Heusler MnCo2Si (Fm-3m) by DFT (LDA) => total magnetic moment per atom 1.25 μB per atom; vs measured: saturation moment per atom 1.268 μB (L2_1 full Heusler, 4 K, neutron diffraction)
PbGeSi4 (P3m1) by PET-OMAD-S (machine-learned potential) => enthalpy of formation 0.22 eV/atom
NbNiCo4 (F-43m), keeping the NbIrCo4 lattice by SOGGA => total magnetic moment per atom 0.72 μB per atom
Ta2Ge (I4/mmm) by DFT-HSE06 => enthalpy of formation -0.25 eV/atom
orthorhombic antimony triselenide (Pnma), under biaxial strain of -3% in the (100) plane, other dimensions fixed by HSE06+D3 => lowest zone-centre optic mode frequency (negative when imaginary) 20.12 1/cm
CdAlSbSe (R3m) by DFT-PBEsol => enthalpy of formation -0.38 eV/atom
In3BNSb3 (R3m) by DFT-PBEsol => average volume per atom 24.6 Å³/atom
Pb3SnS4 (Amm2), (001) plane strained biaxially by -0.8% by rVV10 (remark: without LO-TO splitting) => ω_max(Γ) 236 1/cm
FeNbVO6 (P1) by DFT-PBEsol => total magnetic moment per atom 0.44 μB per atom
CuAuSn (R-3m) by r2SCAN+SOC => average volume per atom 19.0 Å³/atom
Nb4B2SnS (P-6m2) by rVV10 => average volume per atom 15.7 Å³/atom
Li2MgCdBi2 (P-4m2) by PET-MAD-S 1.6 (machine-learned potential) => average volume per atom 26.4 Å³/atom
Sr2PtI (P21/m) by WC => calculated band gap 0.00 eV
AgSbSe (Pmn21) by DFT-PBEsol => B_0 66 GPa
MgCd2InPd6Si2 (R3m) by mBEEF => average volume per atom 16.1 Å³/atom
AgIn2PSe2 (I-4m2), (001) plane strained biaxially by -1% by PET-MAD-S 1.6 (machine-learned potential) => lowest zone-centre optic mode frequency (negative when imaginary) 29.97 1/cm
ZrTaNiSi3 (Amm2) by PET-OMat-S (machine-learned potential) => G_VRH 73.01 GPa, Young's modulus (Voigt–Reuss–Hill average) 186.0 GPa, Poisson's ratio (Voigt–Reuss–Hill average) 0.274, longitudinal acoustic velocity (polycrystalline average) 5.639 km/s, polycrystalline transverse sound velocity 3.147 km/s, θ_D from the mean sound velocity 417.6 K
quartz (silicon dioxide) (P3221) by TPSS => average volume per atom 13.7 Å³/atom; vs measured: volume 12.56 Å³/atom (298 K, diffraction)
Ba3In2P4 (C2/c) by DFT-r2SCAN => average volume per atom 30.4 Å³/atom
Mg4Si3GeN8 (P1), +2.4% uniaxial strain along [010], other dimensions held by DFT-r2SCAN => calculated band gap 4.09 eV
MoIr4Al5 (P4/mmm) by DFT-r2SCAN => average volume per atom 13.7 Å³/atom
RaCd2Sb2 (P-3m1) by DFT-r2SCAN => calculated band gap 0.18 eV
ScAgGa (Imm2) by DFT-HSE06 => average volume per atom 18.7 Å³/atom
Ta2CoAl3 (R-3m), at 5 GPa by DFT (LDA) => average volume per atom 13.7 Å³/atom